At the DFT-PBE level, a free-standing 2D crystal of PtS$_4$Zr (uniaxial strain of -0.8% parallel to the shortest primitive vector) shows a unit cell dimension a of 3.603 Å, a cell length b of 5.964 Å, a ⟨d$_{NN}$⟩ of 2.456 Å, a thickness d from the bottommost to the topmost atom of 2.990 Å, a minimum distance from Zr to its nearest neighbors of 2.564 Å and a longest Zr–X distance (X = first-shell neighbor) of 2.580 Å. According to DFT-PBE, ordered PbS$_{0.2}$Se$_{0.2}$Te$_{0.6}$ in I4mm, No. 107 (ε_[001] = -0.8%, uniaxial) has a unit cell dimension a of 4.538 Å, a c of 31.69 Å, a D$_{calc}$ of 7.786 g/cm^3, a ⟨d$_{NN}$⟩ of 3.082 Å, a minimum distance from Se to its nearest neighbors of 2.980 Å and a longest Se–X distance (X = first-shell neighbor) of 3.210 Å. According to DFT-PBE, Sm7V6Al7 in P-3m1 has a unit cell dimension a of 5.412 Å and a c of 16.80 Å. According to DFT-PBEsol, lithium hexafluoroaurate in R-3, No. 148 ((0001) in-plane biaxial strain of +0.8%) has a unit cell dimension a of 5.111 Å, a c of 13.57 Å, a D$_{calc}$ of 5.157 g/cm^3, a ⟨d$_{NN}$⟩ of 1.928 Å, a minimum distance from F to its nearest neighbors of 1.911 Å and a longest F–X distance (X = first-shell neighbor) of 2.046 Å. Experiment gives unstrained LiAuF6 (R-3) a = 4.995, c = 13.704 Å.